Calculations on wurtzite carborundum (biaxial ε_∥ = +2%, (11-20) plane) with HSE06@PBE yield a calculated band gap of 3.07 eV. When unstrained SiC (2H, P63mc) is measured, the band gap is 3.2 eV.

Calculations on tetragonal NaBiTe2 (No. 123) with r2SCAN yield a volume of 31.8 Å³/atom.

Calculations on cubic hafnium metal (No. 229) (external pressure of 2 GPa) with revPBE yield a density of states within about 0.2 eV of the Fermi level of 1.953 states/eV per atom, a mean Fermi velocity of 3.834 10⁵ m/s, an elastic constant C11 of 74.86 GPa, an elastic constant C12 of 119.6 GPa and an elastic constant C44 of 55.46 GPa.

Calculations on A-lanthanum(III) oxide (+3% axial strain along [11-20] at fixed cross-section) with MACE-MPA-0 (machine-learned potential) yield a lowest optical phonon at the zone centre (negative if imaginary) of 87.14 cm⁻¹.

Calculations on Ge5SiN8 (F-43m) (-3% biaxial strain in the (001) plane) with HSE06@PBE yield a calculated band gap of 2.85 eV.

Calculations on TaNbN2 (P-6) with LDA (remark: doubtful: it includes the strain energy of another functional's geometry) yield an energy of formation of -1.77 eV/atom.

Calculations on monoclinic GeSiCSn (No. 8) (biaxial ε_∥ = -0.75%, (001) plane) with LDA yield a density of states within about 0.2 eV of the Fermi level of 0.284 states/eV per atom.

Calculations on orthorhombic Sr2HfPbO6 (No. 25) with PBEsol yield a mean electron mass of 0.26 m_e.

With r2SCAN, we obtain for Sb4PO4I (C2/m) a mean distance from the Sb site to its first shell of neighbours of 2.249 Å.

With PBE, we obtain for tetragonal lead zirconate titanate 50/50 (No. 123) (external pressure of 5 GPa) a change in volume of -2.832 %.

With r2SCAN, we obtain for trigonal Mg2ZnO3 (No. 164) (biaxial ε_∥ = +1.2%, (0001) plane) a lattice constant a of 3.027 Å, a lattice constant c of 14.53 Å, a density of 4.666 g/cm³, a mean distance to the nearest neighbour of 2.119 Å, a shortest distance from O to its first shell of neighbours of 2.109 Å and a longest distance from O to its first shell of neighbours of 2.145 Å.

With r2SCAN, we obtain for orthorhombic TaHfW2N4 (No. 25) (Pmm2 site ordering, fraction of unlike pairs = 44%) a lattice constant a of 2.935 Å, a lattice constant b of 5.757 Å, a lattice constant c of 5.063 Å, a density of 15.20 g/cm³ and a mean distance to the nearest neighbour of 2.199 Å.

Calculations on orthorhombic PbGeSSe (No. 26) (biaxial ε_∥ = -1%, (010) plane) with LAK (remark: doubtful: it relaxed to a cell whose proportions differ from the given one's by over 8%) yield a calculated band gap of 1.30 eV.

With PET-OMat-S (machine-learned potential), we obtain for tetragonal MnCo4Ni3 (No. 115) an energy of formation of -0.02 eV/atom.

Calculations on monoclinic WCr3O12 (No. 6) (biaxial ε_∥ = +3%, (001) plane) with PBEsol yield a calculated smallest direct gap of 1.282 eV.

Calculations on LiHg3 (P63/mmc) with WC yield a density of states within about 0.2 eV of the Fermi level of 0.296 states/eV per atom.

Calculations on cubic MgZn3S4 (No. 215) with PBE yield a lattice constant a of 5.508 Å, a density of 3.465 g/cm³, a mean distance to the nearest neighbour of 2.376 Å, a shortest distance from Zn to its first shell of neighbours of 2.367 Å and a longest distance from Zn to its first shell of neighbours of 2.367 Å.

Calculations on hexagonal indium mononitride (ε_[0001] = -0.5%, uniaxial) with PBEsol (remark: without LO-TO splitting) yield a top optical phonon of 567 cm-1. Experimentally, InN (F-43m) has a highest zone-centre phonon of 457 cm⁻¹ (film, Raman scattering).

Calculations on trigonal InGa2AlSe4 (No. 156) (biaxially strained by +2% in the (0001) plane, cell otherwise fixed) with PET-MAD-S 1.6+D3(BJ) (machine-learned potential) yield an energy relative to the unstrained cell of 7.162 meV/atom and a mean in-plane stress, positive in tension of 2.149 GPa.

Calculations on trigonal Mo2S2SeTe (No. 156) (+2% axial strain along [0001] at fixed cross-section) with PET-MAD-S 1.6+D3(BJ) (machine-learned potential) (remark: without LO-TO splitting) yield a top optical phonon of 425 cm-1.

Calculations on orthorhombic SiC3 (No. 44) (+3% axial strain along [100] at fixed cross-section) with PBEsol yield a mean distance to the nearest neighbour of 1.630 Å, a shortest distance from Si to its first shell of neighbours of 1.852 Å and a longest distance from Si to its first shell of neighbours of 1.922 Å.

Calculations on ScTaO4 (Pnc2) with PBE yield a volume of 11.9 Å³/atom.

With PBE, we obtain for rhombohedral NiPt (No. 166) a density of states within about 0.2 eV of the Fermi level of 1.405 states/eV per atom, a mean Fermi velocity of 3.422 10⁵ m/s, a spin polarisation near the Fermi level of -64.41 % and a largest spin moment on one atom of 0.806 μB. Experimentally, Ni0.5Pt0.5 (alloy, Fm-3m) has an ordered moment of 0.28 μB (for Ni, magnetic diffuse neutron scattering).

Calculations on beta-SnF2 (P212121) with HSEsol yield a calculated band gap of 4.26 eV.